AgF (F-43m) by AFQMC on cohesion (with the RPA's size correction) → E_coh (AFQMC) 2.85 eV per atom, relative correlation contribution to the cohesive energy 38.7 %; vs measured: AgF (Fm-3m): cohesive energy 571 kJ/mol (heats of formation)
tetragonal manganese germanide Mn3Ge5 (#118) by DFT (r2SCAN) → ΔEf 0.04 eV per atom
monoclinic P4S6 (#11) by r2SCAN+D4 → modulus of elasticity in shear 7 GPa, Young's modulus 17 GPa
cubic Hf-Co-Ag compound Hf4CoAg (#216) by DFT (r2SCAN) (remark: the magnetic order is undecided) → total magnetic moment per atom 0.03 μ_B/atom
Mg2SiO4 (Fd-3m) by r2SCAN, quasi-harmonic to first order → direction-averaged linear expansion coefficient αL(300 K) computed with the r2SCAN functional 6.6 ×10⁻⁶ K⁻¹, average linear thermal expansion coefficient from 300 to 1000 K calculated with r2SCAN 8.6 ×10⁻⁶ K⁻¹, mode-averaged Grüneisen parameter at 300 K calculated with the r²SCAN functional 1.27, (∂P/∂T)_V at 300 K (r2SCAN) 3.67 MPa/K; vs measured: linear thermal expansion coefficient 10.2 10⁻⁶/K (293 to 973 K, X-ray powder diffraction), Grüneisen parameter 1.2 (spinel, thermodynamic, from measured Cp)
trigonal iron aluminum silicide Fe3Al2Si (#164) by DFT (r2SCAN) → volume per atom 11.2 Å3/atom
cubic Zr-Pd-Al compound Zr6Pd7Al16 (#225), (2 1 1) surface by DFT (r2SCAN) → surface energy γ 1.85 J/m^2
hexagonal hafnium zirconium boride Hf2ZrB6 (#191), (10-13) surface by DFT (r2SCAN) → surface energy γ 3.03 J/m^2
monoclinic Zr2Se3S3 (#6) by hybrid DFT (HSE06) → calculated electronic band gap 1.31 eV
trigonal calcium zinc nitride CaZn2N2 (#164) by r2SCAN+rVV10 → crystallographic density Dx 5.44 g/cm^3, energy relative to the most stable decomposition products -108 meV per atom, E_coh 3.63 eV per atom
alpha-NaAlO2 by r2SCAN, quasi-harmonic to first order → direction-averaged linear expansion coefficient αL(300 K) computed with the r2SCAN functional 11.0 ×10⁻⁶ K⁻¹, average linear thermal expansion coefficient from 300 to 1000 K calculated with r2SCAN 13.2 ×10⁻⁶ K⁻¹, mode-averaged Grüneisen parameter at 300 K calculated with the r²SCAN functional 1.48, (∂P/∂T)_V at 300 K (r2SCAN) 4.67 MPa/K
tetragonal vanadium hydride VH2 (#139) by DFT (r2SCAN) → max. atomic moment 1.31 μ_B, spontaneous magnetization 0.00 T, modulus of the electron spin polarization P(EF) 0.00 %, energy gain of the FM state over the most stable alternative spin configuration -139 meV per magnetic atom
MgFe4Al (F-43m), double counting: fixed, bands: pbesol, kelvin: 600 by PBEsol+DMFT at 600 K with a fixed double counting → magnetic-ion character at the poorer band edge in DMFT, set to 0 if gapless or if a wide band determines the gap 0.00 %, mean long-time local moment on iron in dynamical mean-field theory 1.48 μ_B
AgMg2InTe4 (I-4) by r2SCAN+rVV10 → total magnetic moment per atom 0.00 μ_B/atom
rhombohedral strontium aluminum oxide Sr3Al2O6 (#148) by diffusion Monte Carlo on cohesion (with LDA's fixed nodes, against r2SCAN) → ΔE_coh (DMC − DFT) -0.04 eV per atom
orthorhombic barium calcium germanide BaCaGe (#62), (1 0 1) surface by DFT (r2SCAN) → surface energy γ 0.57 J/m^2
scheelite SrWO4 by G0W0 from r2SCAN, before the exciton → calculated G₀W₀ quasiparticle gap (excitonic effects neglected) 7.08 eV
PtAsP (P213) by DFT (r2SCAN) → bulk modulus K 171 GPa
trigonal bismuth indium telluride Bi2In2Te5 (#164) by HSEsol → total magnetic moment per atom 0.00 μ_B/atom
hexagonal lithium iodide LiI (#186) by the relaxation of a second structure type (r2SCAN+rVV10) → ΔEg (DFT, original phase → rock salt) -0.07 eV, change in volume ΔV/V0 upon conversion to the B1 (rock salt) phase -17.4 %
rocksalt ZnO (#225) by DFT (r2SCAN) → volume per atom 9.7 Å3/atom; vs measured: ZnO (P63mc): volume 11.90 Å³/atom (293 K, diffraction)
rhombohedral Th3AsN3 (#148) by derived from the RPA on the volume (on r2SCAN's orbitals) → RPA-calculated Th mass loading per unit volume 7.61 g/cm^3
hexagonal vanadium rhodium carbide V2RhC (#194) by DFT (r2SCAN) → total magnetic moment per atom 0.00 μ_B/atom
tetragonal platinum germanide Pt3Ge (#140), (3 0 1) surface by DFT (r2SCAN) → work function Φ 5.02 eV
tetragonal silver mercury indium selenide AgHg2InSe4 (#121) by r2SCAN+rVV10 → crystallographic density Dx 6.89 g/cm^3, energy relative to the most stable decomposition products 13 meV per atom, E_coh 2.63 eV per atom, density of states at the Fermi energy 0.00 per eV per atom
hexagonal zirconium indium carbide Zr4InC3 (#194) by the RPA on the bulk modulus (on r2SCAN's orbitals) → B_RPA 166 GPa
tetragonal Na3PS4 (#114) by r2SCAN+rVV10 → total magnetic moment per atom 0.00 μ_B/atom
orthorhombic CsCaI3 by DFT (r2SCAN) → bulk modulus K 12 GPa
cubic BaZrO3 by diffusion Monte Carlo on cohesion (with LDA's fixed nodes) → DMC cohesive energy 6.93 eV per atom
orthorhombic SiPN3 (#31) by r2SCAN+rVV10 → ΔEf -0.82 eV per atom
monoclinic manganese iron boride MnFeB (#12), (1 -1 1) surface by DFT (r2SCAN) → surface energy γ 2.72 J/m^2
tetragonal barium rhodium oxide Ba2RhO4 (#139) by DFT (r2SCAN) (remark: the magnetic order is undecided) → total magnetic moment per atom 0.16 μ_B/atom